DFT results

1. MnIr3(1 1 1) (#221), 8.7 Å slab: WC net magnetization 0.60 μB/atom
2. V3C (Pnma): r2SCAN+rVV10 DOS within ~0.4 eV of E_F 0.749 states/eV per atom
3. Zr2BTe (#194): PBEsol (remark: without LO-TO splitting) maximum zone-center phonon frequency (no LO-TO splitting) 508 cm⁻¹
4. W2NCl8 (#2): rVV10 DOS within ~0.4 eV of E_F 0.624 states/eV per atom
5. Cs3TlK4S4 (#6): r2SCAN strong-absorption onset (α = 10 μm⁻¹) 2.836 eV, optical reflectivity at a wavelength of 589 nm 15.31 %, n(589 nm) 2.286, extinction coefficient κ (λ = 589 nm) 0.000, n(193 nm) 1.521, extinction coefficient κ (λ = 193 nm) 1.044
6. β-lithium orthotantalate: GW (G0W0 from r2SCAN) computed width of the largest electronic gap close to E_F 6.977 eV, computed highest occupied to lowest unoccupied eigenvalue gap 6.977 eV [experiment: smallest direct gap 4.85 eV (diffuse reflectance)]
7. CaTiN2 (Pmmn), (100) surface, 5.4 Å film: HSE06 average nearest-neighbor distance 1.992 Å, distance between the top and bottom atomic planes of the slab 3.815 Å, smallest interatomic separation 1.768 Å
8. Cd2SiGeO6 (R3): MACE-MPA-0 (machine-learned potential) bulk modulus B 152 GPa